crystal & symmetry & experimental value & theory & remark & formation energy per atom [eV per atom] \\
\hline
Pt₂SSe₂Te & P3m1 & - & DFT-r2SCAN & doubtful: it includes the strain energy of another functional's geometry & -0.41 \\
Nb₆WAl & Pm3̄ & - & r²SCAN+D3(BJ)+SOC & - & -0.13 \\
MgZn3O4 & Cmcm & - & MACE-MPA-0 (machine-learned potential) & - & -1.85 \\
Ca2La2O2S3 & C2/m & - & vdW-DF & - & -2.83 \\
Ti8FeRuPd2 & I4/mmm & - & AM05 & doubtful: it includes the strain energy of another functional's geometry & -0.42 \\
Sn₂NbTe₆ & C2/m & - & rVV10 & - & -0.17 \\
ScInAl₂N₄ & P4̄m2 & - & PET-OMat-S (machine-learned potential) & - & -1.05 \\
Ga₂AlAs₂P & Cm & - & DFT-r2SCAN & - & -0.53 \\
Cu₃AuSn₄Sb₄ & P4̄3m & - & DFT-HSE06 & - & 0.05 \\
CsRb₂P & Fm3̄m & - & PBEsol+D3(BJ) & - & -0.26 \\
RuAgO₃ & Pmmm & - & DFT-PBEsol & - & -0.71 \\
BaSrZn₂In₂ & P3̄m1 & - & DFT-PBEsol & - & -0.34 \\
Sr₂AlIn₃ & Cm & - & optB88-vdW & doubtful: it includes the strain energy of another functional's geometry & -0.51 \\
Ta₄CP₂N & P3̄m1 & - & DFT-r2SCAN & - & -0.84 \\
TiAgIn & P6₃/mmc & - & DFT (LDA) & - & -0.10 \\
Sc₃Pd₂Ni & P4/mmm & - & DFT (LDA) & doubtful: it includes the strain energy of another functional's geometry & -0.76 \\
TiCuAl₂ & P4/mmm & - & revTPSS & - & -0.39 \\
SrAlN & P4/nmm & - & RPA@r²SCAN & - & -0.76 \\
Hg₃ZnTe₄ & R3m & - & vdW-DF-cx & - & -0.13 \\
ZrMo2NbN4 & P4/mmm & - & DFT-r2SCAN & - & -0.83 \\
NbTiN & P4/nmm & - & SevenNet-l3i5 (machine-learned potential) & - & -0.90 \\
LaAl₃ & Pm3̄m & LaAl3 (P63/mmc): formation enthalpy = -176 kJ/mol (powder, direct calorimetry) & DFT-r2SCAN & - & -0.30 \\
La₂FeNiO₆ & R3̄ & - & mBEEF & - & -2.63 \\
Mg4HgSeTe4 & I-4 & - & DFT-HSE06 & - & -0.95 \\
I3F & Cmc21 & - & r²SCAN+D3(BJ) & - & -0.69 \\
MoNiGa & I4mm & - & DFT-PBEsol & - & -0.18 \\
Sc₄Mo₂AsTe & Cmmm & - & DFT-PBEsol & - & 0.13 \\
HfSeH₂ & R3m & - & RPA@r²SCAN & - & -0.81 \\
CsMgZn₃Sb₃ & Pmm2 & - & DFT-HSE06 & - & -0.34 \\
NiS & Fm-3m & NiS (α): formation enthalpy = -82 kJ/mol & DFT-HSE06 & doubtful: a missing or small moment may come from starting with too little spin, or none & -0.24 \\
Ti₄Pt₄SnSi₃ & P4̄3m & - & DFT-PBEsol & - & -0.94 \\
In₂ZrCl₆ & P3̄m1 & - & rVV10 & - & -1.64 \\